| compound | space group | theory | result | experiment |
|---|---|---|---|---|
| FeZnP₂O₇ | P1̄ | HSE06 hybrid DFT | theoretical Eg (direct) 4.11 eV | - |
| SnScF₇ | P2₁ | HSE06 hybrid DFT | theoretical Eg (direct) 7.43 eV; theoretical band-gap energy (incl. SOC) 7.43 eV; theoretical spin-orbit-corrected direct band-gap energy 7.43 eV | - |
| YbGa2Se4 | Cccm | HSE06 hybrid DFT | theoretical Eg (direct) 1.73 eV; theoretical band-gap energy (incl. SOC) 1.18 eV; theoretical spin-orbit-corrected direct band-gap energy 1.18 eV | - |
| RbCaPuBr6 | P-31c | HSE06 hybrid DFT | theoretical Eg (direct) 3.53 eV | - |
| C5H4O2S3 | P21/c | HSE06 hybrid DFT | theoretical Eg (direct) 2.57 eV; theoretical band-gap energy (incl. SOC) 2.57 eV | - |
| Cu₃U₃Sb₄ | I4̄3d | HSE06 hybrid DFT | theoretical Eg (direct) 0.49 eV | - |
| In₂PbRb₂O₆ | C2/m | HSE06 hybrid DFT | theoretical Eg (direct) 3.15 eV; theoretical band-gap energy (incl. SOC) 3.08 eV; theoretical spin-orbit-corrected direct band-gap energy 3.15 eV | - |
| TiSc₃Cs₃S₈ | R3̄m | HSE06 hybrid DFT | theoretical Eg (direct) 1.92 eV; theoretical band-gap energy (incl. SOC) 1.88 eV | - |
| YRb₂CsF₆ | C2/m | HSE06 hybrid DFT | theoretical Eg (direct) 8.11 eV; theoretical band-gap energy (incl. SOC) 7.98 eV | - |
| SnMnBi₂O₆ | R3 | HSE06 hybrid DFT | theoretical Eg (direct) 3.36 eV; theoretical band-gap energy (incl. SOC) 2.92 eV | - |
| MnCaLi₃N₃ | R3̄ | HSE06 hybrid DFT | theoretical Eg (direct) 2.77 eV | band gap 1.19 eV (powder, diffuse reflectance) |
| BiNa₂SbSe₄ | I4̄m2 | HSE06 hybrid DFT | theoretical Eg (direct) 0.42 eV; theoretical band-gap energy (incl. SOC) 0.00 eV | - |
| Co₂PbCl₆ | C2/m | HSE06 hybrid DFT | theoretical Eg (direct) 3.99 eV; theoretical band-gap energy (incl. SOC) 3.75 eV | - |
| C₈H₁₀Cl₃PTi | P1̄ | r2SCAN+rVV10 | theoretical Eg (direct) 2.28 eV | - |
| TiTl₂Ge₃O₉ | P6₃/m | HSE06 hybrid DFT | theoretical Eg (direct) 4.01 eV; theoretical band-gap energy (incl. SOC) 3.93 eV; theoretical spin-orbit-corrected direct band-gap energy 3.93 eV | - |
| Cu3RhF9 | Cc | r2SCAN+U | theoretical Eg (direct) 1.41 eV | - |
| TiPuBa₂O₆ | Fm3̄m | r2SCAN+U | theoretical Eg (direct) 1.82 eV; theoretical band-gap energy (incl. SOC) 1.49 eV | - |
| CuNaKP | P2₁/m | HSE06 hybrid DFT | theoretical Eg (direct) 1.98 eV; theoretical band-gap energy (incl. SOC) 1.49 eV | - |
| InBr3 | C2/m | HSE06 hybrid DFT | theoretical Eg (direct) 3.76 eV; theoretical band-gap energy (incl. SOC) 3.64 eV | - |
| SnBi₃K₃S₈ | R3̄m | HSE06 hybrid DFT | theoretical Eg (direct) 2.54 eV; theoretical band-gap energy (incl. SOC) 1.73 eV; theoretical spin-orbit-corrected direct band-gap energy 2.27 eV | - |
| VCuK₂Te₄ | Fddd | r2SCAN+rVV10 | theoretical Eg (direct) 0.84 eV; theoretical band-gap energy (incl. SOC) 0.74 eV | - |
| RbAsSe₃ | P2₁ | HSE06 hybrid DFT | theoretical Eg (direct) 1.95 eV; theoretical band-gap energy (incl. SOC) 1.84 eV | - |
| Pu₂CoNaO₈ | Cmmm | HSE06 hybrid DFT | theoretical Eg (direct) 0.12 eV | - |
| CaTi2SnO6 | Amm2 | r2SCAN meta-GGA | theoretical Eg (direct) 1.95 eV; theoretical band-gap energy (incl. SOC) 1.95 eV | - |
| C₉H₉Cl₂N₃O₃S | P1̄ | HSE06 hybrid DFT | theoretical Eg (direct) 5.03 eV; theoretical band-gap energy (incl. SOC) 5.00 eV | - |
| TlCsGeO₄ | P2₁/m | HSE06 hybrid DFT | theoretical Eg (direct) 2.81 eV; theoretical band-gap energy (incl. SOC) 2.78 eV; theoretical spin-orbit-corrected direct band-gap energy 2.82 eV | - |
| GaZn₂AgS₄ | I4̄2m | r2SCAN meta-GGA | theoretical Eg (direct) 2.04 eV | - |
| Rb2CaVCl6 | Fm-3m | HSE06 hybrid DFT | theoretical Eg (direct) 4.27 eV | - |
| ZnRa₂P₂ | Ibam | HSE06 hybrid DFT | theoretical Eg (direct) 1.45 eV; theoretical band-gap energy (incl. SOC) 1.29 eV; theoretical spin-orbit-corrected direct band-gap energy 1.36 eV | - |
| CaGeF₆ | P312 | HSE06 hybrid DFT | theoretical Eg (direct) 8.96 eV; theoretical band-gap energy (incl. SOC) 8.92 eV | - |
| BaGeReO6 | P312 | HSE06 hybrid DFT | theoretical Eg (direct) 2.17 eV | - |
| NpUSr₂O₆ | P2₁/c | HSE06 hybrid DFT | theoretical Eg (direct) 2.19 eV | - |